Simulation summary

At the hybrid DFT (HSE06) level, NiSrO3 (space group P63mc, #186) shows a theoretical minimum vertical band gap of 3.135 eV. According to optPBE-vdW, Be3Cd5Se6Te2 (space group R3m, #160) (remark: doubtful: the gap is so narrow that the bands may be crossed or inverted) has a theoretical minimum vertical band gap of 0.081 eV. According to HSE06+D3, Sn2ZrHf2Se10 (space group P-3m1, #164) ((0001)-plane biaxial strain: +2%, cell clamped out of plane) has a theoretical minimum vertical band gap of 1.813 eV, an energy difference ΔE with respect to the unstrained lattice of 8.533 meV/atom and an average in-plane stress (σxx + σyy)/2 (tensile > 0) of 2.554 GPa. Experiment gives unstrained C4H10N2O4 (P212121) an optical gap of 5.1 eV (single crystal, UV-vis absorbance and diffuse reflectance edge). At the DFT (LDA) level, C4H10N2O4 (space group P212121, #19) (-1.5% biaxial strain parallel to (001)) shows a theoretical minimum vertical band gap of 4.845 eV. At the DFT-PBEsol level, BaGe3O4 (space group P-62c) (+2.4% biaxial strain in the (10-10) plane) shows a theoretical minimum vertical band gap of 2.187 eV. At the r²SCAN+rVV10 level, Ta3Sr4NaO12 (space group Im-3m, #229) shows a theoretical minimum vertical band gap of 3.565 eV. According to DFT-PBEsol, K2SI3Br3 (space group Fmm2, #42) ((001)-plane biaxial strain: +2.4%, cell clamped out of plane) has a theoretical minimum vertical band gap of 0.913 eV. At the rev-vdW-DF2 level, ZnCdSn2Se4 (space group I-42m, #121) shows a theoretical minimum vertical band gap of 0.340 eV.